Simulation summary

MACE-MPA-0 (machine-learned potential) run on Ga2AlSbAs2 (Imm2) finished: formation energy = -0.29 eV per atom
r2SCAN meta-GGA run on MgSc2N2F2 (F-43m) finished: formation energy = -2.49 eV per atom
PET-OMat-S (machine-learned potential) run on CeLaH4 (R-3m) finished: formation energy = -0.59 eV per atom
DFT (PBE) run on Cd2HgS2Se (P3m1) finished: formation energy = -0.45 eV per atom
rVV10 run on NiAl2 (P-3m1) finished: formation energy = -0.31 eV per atom
PBEsol+D3 run on AlGaP2 (P-4m2) (remark: doubtful: it includes the strain energy of another functional's geometry) finished: formation energy = -0.48 eV per atom
PET-OMat-S (machine-learned potential) run on Mn2PtPd (Pmmm) (remark: doubtful: it relaxed to a cell whose proportions differ from the given one's by over 8%) finished: formation energy = -0.30 eV per atom
DFT (PBE) run on MoMnNi2 (P4/mmm) (remark: not the ground state) finished: formation energy = 0.00 eV per atom
rev-vdW-DF2 run on tantalum arsenide (I41md) finished: formation energy = -0.51 eV per atom
PET-OMAD-S (machine-learned potential) run on ScGaAl2N4 (P3m1) finished: formation energy = -1.28 eV per atom
PET-OMat-S (machine-learned potential) run on Al4Ga3BN8 (Pm) finished: formation energy = -0.95 eV per atom
PBE+D3(BJ) run on MgZnO2 (Pm) (remark: doubtful: it includes the strain energy of another functional's geometry) finished: formation energy = -2.03 eV per atom
PBE+U run on CsFeTa2O7 (Pmc21) finished: formation energy = -2.76 eV per atom
r2SCAN meta-GGA run on TiPtS2Se2 (P2/m) (remark: doubtful: it includes the strain energy of another functional's geometry) finished: formation energy = -0.84 eV per atom
DFT-LDA run on AgBGe (P63/mmc) finished: formation energy = 0.58 eV per atom
vdW-DF-cx run on Sr3SiSe (P3m1) finished: formation energy = -0.93 eV per atom
DFT (PBE) run on SiIn (P63mc) finished: formation energy = 0.47 eV per atom
SCAN run on Sn5C3Ge2 (P3m1) finished: formation energy = 0.69 eV per atom
DFT-LDA run on Bi2SeTe2 (R3m) (remark: doubtful: it includes the strain energy of another functional's geometry) finished: formation energy = -0.25 eV per atom; vs lab value: Bi2SeTe2 (R-3m): formation enthalpy = -101.6 kJ/mol (powder, 298 K, EMF of concentration cells)
DFT (PBEsol) run on RuCoNi2Si8 (P2/m) (remark: doubtful: it includes the strain energy of another functional's geometry) finished: formation energy = -0.46 eV per atom
PET-MAD-S 1.6 (machine-learned potential) run on Cd2SSe (P3m1) finished: formation energy = -0.79 eV per atom
DFT (PBE) run on NbZrAlN3 (I4mm) finished: formation energy = -1.19 eV per atom
DFT (PBE) run on TaSiC2 (P3m1) finished: formation energy = -0.06 eV per atom
DFT (PBE) run on AlPb2NbO6 (Pmm2) finished: formation energy = -2.08 eV per atom